| Compound | Space group | System | Method | Remark | Atomic volume [Å³/atom] | observed |
|---|---|---|---|---|---|---|
| cubic LaAuF6 | Fm-3m | - | r²SCAN | - | 21.6 | - |
| tetragonal NiAgIn4 | P4/mmm | under an applied pressure of 3 GPa | BLYP | - | 23.5 | - |
| hexagonal MgScRu | P-62m | - | r²SCAN | - | 17.8 | - |
| monoclinic IrAgCu3 | Cm | - | PBEsol | doubtful: it relaxed to a cell whose proportions differ from the given one's by over 8% | 13.1 | - |
| MnRe3Ga4Si4 | I4mm | -1.5% uniaxial strain along [110] | PET-MAD-S 1.6 (machine-learned potential) | - | 13.2 | - |
| tetragonal TiPtO4 | I4_1md | - | SevenNet-l3i5 (machine-learned potential) | - | 11.1 | - |
| trigonal HfTi2SSe5 | P3m1 | - | r²SCAN+D3(BJ) | - | 22.5 | - |
| tetragonal Al4ZnGa | P4/mmm | - | r²SCAN | - | 15.8 | - |
| tetragonal NaBa4AuC2O10 | I-42m | under an applied pressure of 12 GPa | mBEEF | - | 13.5 | - |
| hexagonal RbKHgP | P6_3mc | - | HSE06 | - | 32.5 | - |
| orthorhombic SrCaAl4Pt2Pb2 | Amm2 | - | r²SCAN | - | 22.4 | - |
| Au2ZnSiS4 | I-42m | - | PBEsol | - | 20.0 | - |
| La2LuAlO6 | R-3 | - | PBEsol | - | 12.6 | - |
| rhombohedral RbYSeTe | R3m | - | MS2 | - | 33.8 | - |
| tetragonal K2TlInCl8 | I-4 | under an applied pressure of 2 GPa | AM05 | - | 28.1 | - |
| monoclinic Sc3Bi2Te | C2/m | - | LDA | - | 24.8 | - |
| ZrTa3SiGe3Te4 | Cm | - | rVV10 | - | 23.0 | - |
| B2 VRu | Pm-3m | +4.5% uniaxial strain along [111] | PBEsol | - | 13.3 | unstrained VRu (Pm-3m): volume = 13.37 Å³/atom (diffraction) |
| rhombohedral Mg2Cd3SSe4 | R3m | -0.75% biaxial strain parallel to (0001) | r²SCAN | - | 26.8 | - |
| rhombohedral Hg4MgS5 | R-3m | - | N12 | - | 20.1 | - |
| tetragonal NbTiZnIn | P4mm | - | HISS | - | 17.2 | - |
| rhombohedral boron monoselenide (BSe) | R-3m | +1% biaxial strain parallel to (0001) | r²SCAN+D3(BJ) | - | 16.4 | - |
| trigonal ScZrSnC | P-3m1 | - | HSEsol | - | 17.6 | - |
| monoclinic In8SnPb | C2/m | -2.4% biaxial strain parallel to (010) | PBEsol | - | 26.0 | - |
| tetragonal MnAl2 | P4/mmm | - | HSE06 | doubtful | 17.8 | - |
| rhombohedral InGa5BAs7 | R3m | - | LDA | - | 21.7 | - |
| tetragonal BaTi2As2O | P4/mmm | - | PET-OMat-S (machine-learned potential) | - | 20.3 | - |
| TiVGe | P4/nmm | - | HSE06 | - | 14.8 | - |
| NiAs-type magnesium selenide | P6_3/mmc | +0.75% biaxial strain parallel to (0001) | r²SCAN+D3(BJ) | - | 20.3 | - |
| tetragonal BaGa2Sb | P4mm | - | r²SCAN+D3(BJ) | - | 29.3 | - |
| calcite CaCO3 | R-3c | at 2.5 GPa | LDA | - | 11.3 | CaCO3 (R-3c) at ambient pressure: volume = 12.29 Å³/atom (298 K, diffraction) |
| trigonal SrBi2S6 | P-31m | +2% axial strain in the [1-100] direction | HSE06 | - | 28.1 | - |